Calculated properties

## MgCrMn2B4 (#47)
HSE06 hybrid DFT results
volume: 8.8 Å³ per atom

## tungsten(IV) selenide (WSe2) (#187)
r2SCAN+D3(BJ) results
hole mass (harmonic mean over directions): 0.899 m_e
measured: WSe2 (monolayer, P63/mmc): hole mass = 0.45 m_e (monolayer, temperature dependence of Shubnikov-de Haas oscillation amplitude)

## MgAg2SnSe4 (#121), ε_biax = -1.5% in the (110) plane
vdW-DF2 results
energy relative to the unstrained cell: 2.631 meV/atom
mean in-plane stress, positive in tension: -0.913 GPa

## TiSiP (P4/nmm), +1% uniaxial strain along [110]
r2SCAN meta-GGA results
mean transverse strain: -0.134 %

## Sc4AuAg2In (#166)
BEEF-vdW results
volume: 21.1 Å³ per atom

## C16H12O2 (#14)
HSE06+D3 results
lattice constant a: 11.05 Å
lattice constant b: 7.615 Å
lattice constant c: 15.80 Å
density: 1.347 g/cm³
mean distance to the nearest neighbour: 1.153 Å
β of the conventional cell: 118.8 °
measured: a = 8.574, b = 8.254, c = 16.48 Å (single crystal, 296 K, single-crystal X-ray diffraction, on the paper's own axes)

## Sr2HfSnO6 (#12), under 10 GPa
SevenNet-0 (machine-learned potential) results
volume: 13.0 Å³ per atom

## InGaAl4Bi2Sb4 (#8)
PET-OMAD-S (machine-learned potential) results
lowest optical phonon at the zone centre (negative if imaginary): 29.88 cm⁻¹

## RhCoRu2Ni2 (Cm), at 4 GPa
r2SCAN meta-GGA results
remark: doubtful
volume: 12.1 Å³ per atom

## H4MnO2Cl2 (#12), +1.5% axial strain in the [001] direction
r2SCAN meta-GGA results
remark: not the ground state
calculated band gap: 3.08 eV

## Co2Al (P63/mmc)
DFT-LDA results
remark: doubtful: it includes the strain energy of another functional's geometry
energy of formation: -0.19 eV per atom

## B7NP6 (#119)
HSEsol results
calculated band gap: 1.27 eV

## TaBAsO (#129), constrained to the VBAsO lattice
DFT (PBEsol) results
density of states within about 0.2 eV of the Fermi level: 0.659 states/eV per atom

## HoIn2O4Cl (#123)
SevenNet-0 (machine-learned potential) results
volume: 16.0 Å³ per atom

## Ag2Sn5 (#12), constrained to the Ag2In5 lattice
HSE06 hybrid DFT results
remark: doubtful
density of states within about 0.2 eV of the Fermi level: 0.345 states/eV per atom

## SrMg3SiN4 (#8)
r2SCAN meta-GGA results
remark: doubtful
hole mass (harmonic mean over directions): 1.206 m_e

## Cd2SnPbP3As (#1)
DFT (PBEsol) results
energy of formation: 0.01 eV per atom

## ZnP2 (Pna21), at 10 GPa
M05-2X results
calculated smallest direct gap: 4.585 eV
measured: ZnP2 (P43212) at ambient pressure: smallest direct gap = 2.46 eV (at an unstated temperature)

## C22H12S2 (P21)
M06-SX results
calculated smallest direct gap: 2.358 eV

## Co2FeAl (Fm-3m), +1.6% biaxial strain in the (110) plane
r2SCAN meta-GGA results
volume: 11.6 Å³ per atom

## Mn2Fe3Pd3 (#166)
r2SCAN meta-GGA results
remark: not the ground state
net moment: 2.21 μB per atom

## Sc4GaSeS2 (#10)
r2SCAN meta-GGA results
bulk modulus: 88 GPa

## CsKNa2Te2 (#51)
r2SCAN meta-GGA results
energy relative to the P4mm order: -2.592 meV/atom

## TaCu3 (#225)
HISS results
volume: 13.1 Å³ per atom

## In2BiSb (#115)
SevenNet-0+D3(BJ) (machine-learned potential) results
bulk modulus: 39 GPa

## body-centered cubic columbium, ε_biax = -0.8% in the (110) plane
optB88-vdW results
volume: 18.2 Å³ per atom
measured: unstrained Nb (Im-3m): volume = 18.56 Å³/atom (diffraction)

## Ta5Nb3Mn4In4 (#107), under 2.5 GPa
r2SCAN meta-GGA results
volume: 16.7 Å³ per atom

## Zr2Fe2GeSb (I-42d), no spin
DFT (PBEsol) results
density of states within about 0.4 eV of the Fermi level: 1.532 states/eV per atom
energy relative to the ferromagnetic start: 70.12 meV per Fe atom

## Ca4Au3Sb (#139)
DFT-LDA results
volume: 22.9 Å³ per atom

## Mg2ZnSnSe4 (#25)
HSE06 hybrid DFT results
remark: doubtful: it includes the strain energy of another functional's geometry
energy of formation: -0.86 eV per atom

## Hf3Si2 (P4/mbm)
HSE06 hybrid DFT results
density of states within about 0.2 eV of the Fermi level: 0.473 states/eV per atom

## SnSi3 (P-4m2)
HSE06 hybrid DFT results
remark: doubtful: it includes the strain energy of another functional's geometry
energy of formation: 0.13 eV per atom